{"formula": "Li3LaAs2", "sg": "Pmn2_1", "xc": "DFT-r2SCAN", "energy cost of the most favourable interchange of two atoms of different species [eV]": 0.19}
{"formula": "Mg2Pd2PtBi", "sg": "P4/nmm", "xc": "DFT-r2SCAN", "magnetic moment [Bohr magnetons per atom]": 0.00}
{"formula": "Cu2S", "sg": "Cmcm", "case": "element: Cu, temperature: 600, vacancies: 0", "xc": "PET-MAD corrected by r2SCAN, by classical dynamics", "base-10 logarithm of the tracer self-diffusion coefficient of copper at 600 K with no defects introduced (value or upper bound) [log₁₀ of cm²/s]": -5.00, "activation energy of copper self-diffusion in the defect-free crystal from molecular dynamics with a DFT-corrected interatomic potential [eV]": 0.19}
{"formula": "Si", "sg": "Pbam", "measured": "Si (Fd-3m): volume 20.02 Å³/atom (diffraction)", "xc": "r2SCAN+rVV10", "volume per atom [Å³ per atom]": 20.6}
{"formula": "Nb2Mo3O14", "sg": "C2", "xc": "DFT-HSE06", "theoretical energy gap [eV]": 3.95}
{"formula": "InNbMoO7", "sg": "P21/m", "xc": "DD-r2SCANH with spin-orbit coupling", "DD-r²SCANH E_g(min. direct) − E_g(fundamental) [eV]": 0.19}
{"formula": "Th3MnSi5", "sg": "Imma", "case": "neutral Mn vacancy, Mn-rich", "xc": "DFT-r2SCAN", "energy of formation [eV]": 0.77}
{"formula": "TlAl7Cr7HfSb8O48", "sg": "C2", "xc": "r2SCAN+U", "remark": "the magnetic order is undecided", "largest atomic magnetic moment [μ_B]": 1.80, "net magnetization [T]": 0.22, "min(E_non-FM) − E_FM [meV per magnetic atom]": 0.0}